First-principles data

Within r²SCAN, Co8AlB3 in #89 is found to have a theoretical density of 7.808 g/cc, an average nearest-neighbour interatomic distance of 2.113 angstrom, a unit-cell edge length a of 5.066 angstrom, a c-axis length of 4.399 angstrom, a mean bond length at the B site for 10-fold coordination of 2.165 angstrom and a mean bond length at the Al site for 10-fold coordination of 2.268 angstrom.
A neutral In vacancy (site 4 of 5) in In5AlN2As4 in P3m1 (36-atom cell) was studied in r²SCAN, where its average outward movement of the atoms coordinating the defect site equals -0.448 angstrom and its maximum host-atom displacement equals 0.479 angstrom.
A slab model of the (001) surface of MoCoGe (≈14-Å-thick layer, indices in the ordered crystal's lattice basis) was studied in PBEsol, where its computed VBM–CBM gap equals 0.0 eV.
Rb2MnHgCl6 in R-3 was studied in PBEsol (remark: not the ground state), where its largest on-site spin moment equals 4.304 μ_B.
A neutral vacant titanium site (VTi) in Ti2IrAl3 in #194 (36-atom host supercell) was studied in PBEsol+DMFT, where its max. long-lived d moment (PM state) equals 0.436 μ_B and its instantaneous d-shell moment (maximum over sites) equals 1.660 μ_B.
The (11-20) surface of Na4CdAs2 in #166 (film thickness 5.1 Å) was studied in HISS, where its computed VBM–CBM gap equals 1.3 eV.
In6AlP2As5 in #160 was studied in PBEsol, where its bulk modulus equals 60 GPa.
Within r²SCAN+D4, Ag3AsO3 in #161 is found to have a directionally averaged hole effective mass (harmonic mean) of 1.085 m0.
A neutral O interstitial in Co2AuTe4 in I41/amd (28-atom cell, from the pure elements) was studied in PBEsol, where its formation energy E_f equals -0.5 eV.
A selenium-for-iodine substitution (SeI) in SbSI in #12 (1 out of 12) was studied in r²SCAN+D3(BJ), where its unit-cell edge length a equals 12.75 angstrom, its b equals 4.034 angstrom, its c-axis length equals 8.902 angstrom, its average bond length at the dopant site (2 nearest neighbors) equals 2.650 angstrom and its atomic volume change ΔΩ/Ω0 equals -0.792 %.
Within PBEsol+D3, In5SnSbAs2Te in P1 (remark: doubtful: it includes the strain energy of another functional's geometry) is found to have a formation energy from the elements of -0.1 eV/atom.
Within r²SCAN, a neutral Se vacancy (3-fold site) in Ga2SSe2 in Cm (30-atom cell, from the pure elements) is found to have a formation energy E_f of 3.1 eV.
The (100) surface of MgAl2GeN4 in #121 (film thickness 9.0 Å) was studied in HSE06, where its computed VBM–CBM gap equals 0.8 eV.
Within PET-MAD-S 1.6+D3(BJ) (machine-learned potential), Cs4Pb3GeSb4 in Cm is found to have a V/N of 41 A^3/atom.
Within PBEsol, YURh4B4C2 in Cmmm is found to have a V/N of 12 A^3/atom.
Within HSE06, the (100) surface of GeO2 in C2/m (13.7 Å film) is found to have a computed minimum direct energy gap of 4.348 eV. As measured, bulk GeO2 (rutile, P42/mnm) has a band gap of 4.68 eV (10 K, optical absorption).
Fe2Pt in #227 was studied in r²SCAN, where its unit-cell edge length a equals 6.778 angstrom.
A two-dimensional crystal of BiAsSe3 in #160 (number of layers: 3) was studied in rVV10, where its electron affinity equals 5.4 eV.
OsOCl2 in #71 was studied in rVV10, where its V/N equals 19 A^3/atom.
Within SG4, the (010) surface of HgZnSe2 in #8 (film thickness 8.3 Å) is found to have an E_vac − E_VBM of 5.4 eV.
Sc4Sb3AsO12 in #160 was studied in PBEsol, where its V/N equals 14 A^3/atom.
A neutral In interstitial in In2Ga2Se5Te in P1 (30-atom cell, from the pure elements) was studied in optB88-vdW (remark: doubtful: it includes the strain energy of another functional's geometry), where its formation energy E_f equals 0.6 eV.
The (100) surface of Ge3Si in #11 (13.7 Å layer with hydrogen surface passivation) was studied in PBEsol, where its E_surf with the bulk solid and H2 molecules as reference states equals 0.302 J m-2.
A gold-for-germanium substitution (AuGe) in a sheet of GeGaSbSe (1 out of 9) was studied in HSE06 (remark: doubtful), where its net spin magnetic moment per cell equals 1 μ_B.
Within PET-OMAD-S (machine-learned potential), the (100) surface of SrZn2Al5 in Immm (10.4 Å film) is found to have a γ_surf of 0.7 J m-2.
Within r²SCAN, Co2CuSn4 in #166 is found to have a formation energy from the elements of 0.1 eV/atom.
A nickel-for-aluminum substitution (NiAl) in AlN in #216 (1 out of 27) was studied in r²SCAN, where its unit-cell edge length a equals 4.373 angstrom, its average bond length at the dopant site (4 nearest neighbors) equals 1.941 angstrom and its atomic volume change ΔΩ/Ω0 equals 0.209 %.
The (110) surface of BaMgH4 in #63 (film thickness 7.9 Å) was studied in MS-B86bl (remark: doubtful: it includes the strain energy of another functional's geometry), where its γ_surf equals 0.5 J m-2.
Within PBEsol, a gold-for-magnesium substitution (AuMg) in wolframite-type MgMoO4 (1 out of 4) is found to have a substitution energy E_sub of 7.4 eV.
Within SevenNet-l3i5 (machine-learned potential), a neutral vacant nickel site (VNi) (site 1 of 4) in TaNi9Sb2 in #123 (48-atom supercell, referenced to the pure elements) is found to have a formation energy E_f of 2.0 eV.
Within PBEsol, the (101) surface of BaPd2Au4 in #139 (film thickness 12.9 Å) (remark: doubtful) is found to have an electronic DOS in a window of about ±0.2 eV centered on the Fermi energy of 0.367 states/eV per atom.
Within PBEsol, the (100) surface of TaAsTe in #71 (film thickness 5.4 Å) is found to have a γ_surf of 1.2 J m-2.